Formula  Symmetry  System  Functional  Result  observed
Ba2Sn  I4/mmm  -  PBEsol+D3+SOC  N(E) within ~0.2 eV of EF 0.983 states/eV per atom; mean Fermi velocity ⟨vF⟩ 3.718 10⁵ m/s  -
KNaAg2C4N4  P2/m  at 4 GPa  DFT (LDA)  theoretical min. direct gap 2.013 eV  -
β-TeO3  -  biaxial ε∥ = -2%, (0001) plane  DFT (LDA)  average volume per atom 10.8 Å³/atom  unstrained TeO3 (R-3c): volume = 11.27 Å³/atom (diffraction)
Al4TeSe2S  Pm  -  r2SCAN+D3(BJ)  heat of formation -0.76 eV atom⁻¹  -
K2NaRhH6  P-3m1  -  BLYP  average high-frequency dielectric constant 2.647; polarization-averaged long-wavelength refractive index 1.627; signed birefringence (nε − nω) -0.026  -
La2YLuO6  P-6m2  -  DFT-HSE06  hole effective mass (harmonic mean over directions) 1.591 m0; mixing energy relative to LaYO3 and LaLuO3 in the P-6m2 structure 0.788 meV per atom  -
GaAlB2N4  R3m  at 9 GPa  DFT-r2SCAN  theoretical min. direct gap 4.222 eV  -
TaAs  I41md  +1.5% shear strain between [001] and [110]  DFT-PBEsol  total energy per atom referenced to zero strain 1.039 meV per atom; shearing stress (τ) 1.295 GPa  -
zinc-blende CdTe  -  biaxial ε∥ = -2%, (111) plane  DFT-r2SCAN  average volume per atom 34.4 Å³/atom  unstrained CdTe (F-43m): volume = 34.01 Å³/atom (diffraction)
Ti2In  Cmcm  -  DFT-PBEsol  lowest q = 0 optical phonon frequency ν_opt (minus sign if imaginary) 29.01 cm^-1  -
KNaCu2TeSe  C2/m  -  PET-OMAD-S+D3(BJ) (machine-learned potential)  polycrystalline transverse sound velocity 2.353 km/s; θD^el 278.3 K  -
Zr2SSe2Te  Cm  -  rev-vdW-DF2  heat of formation -1.39 eV atom⁻¹  -